Computed values

At the DFT-LDA level, Mg3P2 (P-3m1) shows a hole conductivity effective mass (directional harmonic mean) of 0.301 m_0.
According to PBE0, La2BiAl3O9 (P-3m1, no. 164) has a calculated E_g of 5.15 eV.
At the DFT (PBE) level, LuMo2Fe10 (Immm, no. 71) shows a volume per atom of 13.1 A^3/atom.
At the RPBE level, tetragonal SrZrO3 (I4/mcm) shows a volume per atom of 14.5 A^3/atom. In experiments on SrZrO3 (Pnma), the volume is 13.79 Å³/atom (diffraction).
According to PET-OMat-S+D3(BJ) (machine-learned potential), monoclinic InGaO3 (C2/m, no. 12) has a volume per atom of 12.6 A^3/atom. In experiments on InGaO3 (P63/mmc), the volume is 11.42 Å³/atom (diffraction).
According to SCAN, SnSiO4 (Pmn21) has a volume per atom of 9.8 A^3/atom.
At the DFT (PBEsol) level, GaAlN2 (P-6m2, no. 187) shows a lowest optical phonon frequency at Γ (imaginary shown as negative) of -287.9 cm⁻¹.
At the DFT (PBEsol) level, ZrTiSi2 (Pmn2_1, no. 31) (-4.5% uniaxial strain along [010], other dimensions held) shows an E_strain of 26.03 meV per atom and an applied uniaxial stress (σ > 0 for tension) of -11.96 GPa.
At the PET-MAD-S 1.6 (machine-learned potential) level, Ba2PbHf3O9 (P4/mmm) (at 5 GPa) shows a volume per atom of 14.0 A^3/atom.
According to r2SCAN+D3(BJ), In2TeSe (P3m1) has a bulk modulus K of 24 GPa.
According to WC, cubic rhenium trioxide (Pm-3m, no. 221) (+1% biaxial strain in the (110) plane) has a lowest optical phonon frequency at Γ (imaginary shown as negative) of 347.2 cm⁻¹.
According to DFT (PBEsol), Li3GeC2 (Imm2, no. 44) (on the lattice of Li3SiC2) has a calculated direct gap E_g,dir of 1.060 eV.